DFT results

## La₂PtMgN (P4/mmm)
DFT-PBEsol results
computed bandgap energy: 0.00 eV

## chalcopyrite ZnSnP2 (I-42d), +2% biaxial strain in the (001) plane, other dimensions held
B3LYP results
computed bandgap energy: 1.71 eV
measured: unstrained ZnSnP2 (chalcopyrite, I-42d): band gap = 1.64 eV (photoelectrochemical measurement)

## In2Al3N5 (R3m), at 5 GPa
GW (G0W0@HSE06) results
computed bandgap energy: 2.58 eV

## NaLi₂AgHfS₄ (P-42m)
evGW0@r2SCAN results
computed bandgap energy: 4.53 eV

## Li₂Cu₂TiS₄ (I-42m)
mBJ results
computed bandgap energy: 1.82 eV

## Y2Mn2CSi2 (C2/m), at 1.5 GPa
HISS results
computed bandgap energy: 0.00 eV

## Mo₂IrRh (Cmmm)
HISS results
computed bandgap energy: 0.00 eV

## RhPdZnAl (P4mm)
rVV10 results
computed bandgap energy: 0.00 eV

## Sr2BiInS5 (Cmc21)
DD-r2SCANH+SOC results
computed bandgap energy: 2.39 eV

## Ag₂ZnBr₄ (I-4)
DFT (r2SCAN) results
computed bandgap energy: 2.44 eV

## ZrSiC₂ (Pmn2₁), using the TiSiC₂ cell parameters
BEEF-vdW results
computed bandgap energy: 0.50 eV

## In₄AlGaN₆ (Pm), [100] axis strained uniaxially by -1%
DD-r2SCANH results
computed bandgap energy: 1.49 eV